DFT results

- Mg2AsBr (R3m): DFT-LDA (remark: doubtful; without LO-TO splitting) maximum zone-center phonon frequency (no LO-TO splitting) 355 cm^-1
- Lu2Cr2O7 (I41/amd): PBE+U formation energy -2.99 eV per atom
- Ag2PtO2 (R-3m), using the Ag2NiO2 cell parameters: DFT (PBE) electronic DOS in a window of about ±0.2 eV centered on the Fermi energy 0.372 states/eV per atom
- In5AlP6 (Pm), (001) in-plane biaxial strain of -0.5%: DFT (PBE) cell volume per atom 25.2 Å³ per atom
- BaZrTe3 (P63/mmc): r2SCAN meta-GGA electronic DOS in a window of about ±0.2 eV centered on the Fermi energy 0.342 states/eV per atom
- AgInI2, nanosheet: DFT-LDA EA 3.57 eV
- TaV2CN2 (Amm2): MACE-MPA-0 (machine-learned potential) (remark: without LO-TO splitting) maximum zone-center phonon frequency (no LO-TO splitting) 587 cm^-1
- Ga4Te2SeS (P3m1): PBE+D3(BJ) cell volume per atom 26.5 Å³ per atom
- PbHgTe2 (R-3m): PET-OMat-S (machine-learned potential) (remark: without LO-TO splitting) maximum zone-center phonon frequency (no LO-TO splitting) 101 cm^-1
- CaCo4O8 (R-3m): revPBE theoretical energy band gap 0.00 eV
- GeSi3O8 (C2/m), +0.8% biaxial strain in the (001) plane: DFT (PBEsol) cell volume per atom 8.4 Å³ per atom
- 51R-SiC (R3m), -0.75% uniaxial strain along [0001]: MACE-MPA-0 (machine-learned potential) cell volume per atom 10.5 Å³ per atom; vs experimental value: unstrained SiC (51-layer polytype, R3m): volume 10.34 Å³/atom (diffraction)
- Zr2MoN3 (Immm), at 12 GPa: r2SCAN meta-GGA cell volume per atom 11.0 Å³ per atom
- AgIn (P-6m2), using the AgAl cell parameters: AM05 electronic DOS in a window of about ±0.2 eV centered on the Fermi energy 0.199 states/eV per atom, average Fermi velocity 12.38 10⁵ m/s
- RuNiSi2 (Pmn21): MACE-MPA-0 (machine-learned potential) minimum optical phonon frequency ω_min at the Γ point (imaginary modes negative) 126.9 cm^-1
- In4SbN3 (P-43m): SevenNet-l3i5 (machine-learned potential) formation energy 0.27 eV per atom